{"formula": "ScNbSi2", "sg": "Pmc21", "xc": "MACE-MPA-0 (machine-learned potential)", "volume [Å³ per atom]": 16}
{"formula": "Cs2PbCdBr2Cl4", "sg": "P4/mmm", "xc": "PET-OMat-S (machine-learned potential)", "volume [Å³ per atom]": 36}
{"formula": "ordered Hf0.5Ti0.5O2", "sg": "P2/c", "xc": "PBEsol", "volume [Å³ per atom]": 13}
{"formula": "ZrGeO4 (zirconium germanate)", "sg": "I41/a", "experiment": "volume = 10.41 Å³/atom (diffraction)", "xc": "PBEsol", "volume [Å³ per atom]": 10}
{"formula": "ordered Ga0.6Al0.4As", "sg": "R3m", "xc": "PBEsol", "volume [Å³ per atom]": 23}
{"formula": "SiO2 (silica)", "sg": "P21", "experiment": "SiO2 (P3221): volume = 12.57 Å³/atom (diffraction)", "xc": "Vashishta (force field)", "volume [Å³ per atom]": 14}
{"formula": "LiGaGe", "sg": "P63mc", "experiment": "volume = 17.07 Å³/atom (diffraction)", "xc": "MACE-MPA-0 (machine-learned potential)", "volume [Å³ per atom]": 18}
{"formula": "ScInGaAlO6", "sg": "R3", "xc": "MACE-MPA-0+D3(BJ) (machine-learned potential)", "volume [Å³ per atom]": 11}